* NiAl7 (I4/mmm, tetragonal), ε_biax = +3.6% in the (001) plane: DFT-r2SCAN lowest optical phonon at the zone centre (negative if imaginary) 57.11 cm⁻¹
* NaCl-type NaBr, ε_biax = +1.5% in the (111) plane, all other strains zero: DFT-HSE06 theoretical band gap 5.1 eV [experiment: unstrained NaBr (Fm-3m): band gap 7.1 eV]
* YScH6O6 (P-6): DFT-PBEsol hole mass (harmonic mean over directions) 1.034 m_e
* La5Si3 (I4/mcm, tetragonal): r2SCAN+D3(BJ) density of states within about 0.4 eV of the Fermi level 0.882 states/eV per atom
* KI, two-dimensional crystal, fixed TlI cell: DFT-PBEsol mean distance to the nearest neighbour 3.426 Å, height between the outermost atoms 3.647 Å, mean distance from the K site to its 5 nearest neighbours 3.438 Å
* BaFe2TiO6 (R-3c): PBE+U lattice constant a 5.213 Å, lattice constant c 37.65 Å
* LaYPt4Si4 (Cmmm, orthorhombic), -1% [100] uniaxial strain: DFT-PBEsol volume 18 Å³/atom
* BaMgF2Cl2 (Cm): PET-MAD-S 1.6 (machine-learned potential) bulk modulus 42 GPa
* Ba2HfRuO6 (Fm-3m, cubic): MACE-MPA-0 (machine-learned potential) longitudinal speed of sound in a polycrystal 6.045 km/s, transverse speed of sound in a polycrystal 3.329 km/s, elastic Debye temperature 457.3 K
* In2GaAlSb4 (R3m, rhombohedral), -1.5% axial strain along [11-20] at fixed cross-section: DFT (LDA) energy relative to the unstrained cell 1.950 meV/atom, uniaxial stress, positive in tension -1.381 GPa
* SnGe3S4 (Cm, monoclinic): DFT-PBEsol density 4.762 g/cm³, mean distance to the nearest neighbour 2.585 Å, lattice constant a 6.736 Å, lattice constant b 3.819 Å, lattice constant c 12.83 Å, β of the conventional cell 100.8 °
* LiMnS2 (R-3m), -2.25% biaxial strain in the (10-10) plane: DFT-r2SCAN (remark: not the ground state) density of states within about 0.2 eV of the Fermi level 0.367 states/eV per atom, mean Fermi velocity 3.435 10⁵ m/s, spin polarisation near the Fermi level 100 %, largest spin moment on one atom 3.901 μB
* TaCo3 (Pm-3m), on the lattice of TaRu3: WC magnetic moment 0.5 μB/atom
* scheelite HfGeO4, +0.75% [110] uniaxial strain: DFT-PBE energy relative to the unstrained cell 0.473 meV/atom, uniaxial stress, positive in tension 1.975 GPa
* hexagonal CsNiF3 (P63/mmc, hexagonal): PBE+U formation energy -2.6 eV/atom
* W2HfSnS8 (C2/m, monoclinic): DFT-PBE density of states within about 0.4 eV of the Fermi level 0.407 states/eV per atom